Computed values

* copper molybdenum selenide (Cu2MoSe4) in #111, sheet, thickness of 2 layers: HSEsol ionization potential 5.87 eV
* MnPdO4 in C2/m, sheet, 2 layers: rVV10 (remark: not the ground state) ionization potential 7.72 eV
* barium indium lead phosphide (Ba2InPbP) in #11, (010) face, t_film = 9.5 Å: HSE (remark: doubtful: this k-mesh is coarse for a metal) ionization potential 3.34 eV
* calcium metastannate (CaSnO3) in #148, (10-11) face, t_film = 9.1 Å: LDA ionization potential 5.35 eV [experiment: CaSnO3 (Pnma): ionisation energy = 8.305 eV (film, 12 nm, in situ UPS)]
* Ag3PTe4 in #31, (100) face, t_film = 8.7 Å: r²SCAN ionization potential 4.68 eV
* K3F2Br in #71, (100) face, t_film = 8.5 Å: HSEsol ionization potential 5.89 eV
* HfSe2 in R-3m, sheet, 4 layers: SCAN ionization potential 5.82 eV
* indium aluminum antimonide (InAl4Sb5) in #119, (100) face, t_film = 6.6 Å: WC ionization potential 4.71 eV
* caesium potassium antimonide (CsK2Sb) in #225, (110) face, t_film = 12.1 Å: r²SCAN ionization potential 2.57 eV [experiment: CsK2Sb (Fm-3m): ionisation energy = 2.1 eV (film)]
* Al3BNP3 in #8, (010) face, t_film = 8.7 Å: HSE12 ionization potential 5.80 eV
* 1T-calcium diiodide, sheet, thickness of 2 layers: HSE06+D3 ionization potential 7.42 eV
* GaAl3P2Sb2 in #8, (010) face, t_film = 4.1 Å: HISS ionization potential 6.11 eV